{"formula": "Mo2Ta", "sg": "Cmcm", "xc": "EAM (force field)", "Hill-averaged shear modulus G_H [GPa]": 102.1, "VRH Young's modulus [GPa]": 268.2, "Poisson's ratio from the Hill-averaged bulk and shear moduli": 0.314, "longitudinal acoustic velocity (polycrystalline average) [km s⁻¹]": 5.449, "transverse sound velocity v_t of the polycrystalline aggregate [km s⁻¹]": 2.839, "θ_D from elastic constants [K]": 373.1}
{"formula": "Ba4ISbTe2", "sg": "I4/mmm", "xc": "vdW-DF-cx", "average volume per atom [Å^3/atom]": 43}
{"formula": "cubic perovskite SrFeO3", "sg": "Pm-3m", "case": "+4.5% uniaxial strain along [001], other dimensions held", "xc": "r2SCAN+SOC", "net magnetic moment μ [μ_B/atom]": 0.8, "experimental value": "unstrained SrFeO3 (Pm-3m): saturation moment per atom = 0.7 μB (in a saturating field, 4 K, pulsed-field magnetization along [111])"}
{"formula": "CuRuY", "sg": "Imma", "xc": "PBEsol", "remark": "without LO-TO splitting", "ω_max(Γ) [cm^-1]": 266}
{"formula": "hcp Ti", "xc": "WC", "DOS near E_F (about ±0.4 eV) [states/eV per atom]": 1.288}
{"formula": "alpha-NbPd3", "case": "-1.5% biaxial strain in the (110) plane", "xc": "HSE06", "average volume per atom [Å^3/atom]": 15, "experimental value": "unstrained NbPd3 (I4/mmm): volume = 15.01 Å³/atom (diffraction)"}
{"formula": "Au2In2SSe3", "sg": "Pm", "xc": "rVV10", "bulk modulus [GPa]": 25}
{"formula": "S4Se2Sn2Zr", "sg": "Cm", "case": "-0.75% biaxial strain in the (010) plane", "xc": "r2SCAN50", "calculated energy gap [eV]": 3.4}
{"formula": "Al2Ga2InSb5", "sg": "I-4m2", "xc": "PET-MAD-S 1.6 (machine-learned potential)", "bulk modulus [GPa]": 48}
{"formula": "chalcostibite CuS2Sb", "sg": "Pnma", "case": "+1.2% uniaxial strain along [100]", "xc": "HSE06", "calculated energy gap [eV]": 1.7, "experimental value": "CuS2Sb (Pnma): band gap = 1.5 eV (direct, p-type)"}
{"formula": "GaAl2N3", "sg": "Imm2", "case": "+1.5% uniaxial strain along [001]", "xc": "PBEsol", "calculated E_g^dir [eV]": 3.131, "experimental value": "GaAl2N3 (alloy, P63mc): band gap = 4.87 eV (film, optical transmittance and reflectance)"}
{"formula": "Hf8AlPb3", "sg": "P422", "xc": "r²SCAN", "calculated energy gap [eV]": 0.0}
{"formula": "F2H4P2Sn", "sg": "C2/m", "case": "-3% biaxial strain in the (001) plane, other dimensions held", "xc": "PET-OMAD-S+D3(BJ) (machine-learned potential)", "elastic strain energy [meV per atom]": 6.614, "average in-plane stress (tensile positive) [GPa]": -2.841}
{"formula": "TiCr5", "sg": "C2/m", "xc": "PBEsol", "lowest optical-branch frequency at the BZ center (negative for an imaginary mode) [cm^-1]": 216.2}
{"formula": "Sn2S3Se", "sg": "Ima2", "xc": "PET-MAD-S 1.6 (machine-learned potential)", "average volume per atom [Å^3/atom]": 24}
{"formula": "Mg3ZnSi2O8", "sg": "Cm", "xc": "r²SCAN", "highest Gamma-point phonon wavenumber of the calculated cell [cm^-1]": 879.7}